Ag2MnPuO6 [R-3] by DFT (r2SCAN) => volume 12 Å³/atom
TiPt6Zn [P4/mmm] by DFT (r2SCAN) => volume 15 Å³/atom
Ba2NiNpS5 [Cmc21] by r2SCAN+rVV10 => volume 26 Å³/atom
TiVMo4 [C2/m] by DFT (r2SCAN) => volume 15 Å³/atom
CuInSb2Se5 [Cmc21] by r2SCAN+rVV10 => volume 25 Å³/atom
Co3Ge4 [C2/m] by DFT (r2SCAN) => volume 14 Å³/atom
Rb2Mo9S11 [R-3c] by DFT (r2SCAN) => volume 21 Å³/atom; vs observed: volume = 20.64 Å³/atom (293 K, diffraction)
K3I2Br [Immm] by r2SCAN+rVV10 => volume 40 Å³/atom
Sr2Ag3 [Cmcm] by DFT (r2SCAN) => volume 29 Å³/atom
GdPt2Si2 [P4/nmm] by DFT (r2SCAN) => volume 17 Å³/atom; vs observed: volume = 17.17 Å³/atom (diffraction)
Ca2CuAg3 [Fmmm] by DFT (r2SCAN) => volume 22 Å³/atom
AgNi2Te3 [P-3m1] by DFT (r2SCAN) => volume 22 Å³/atom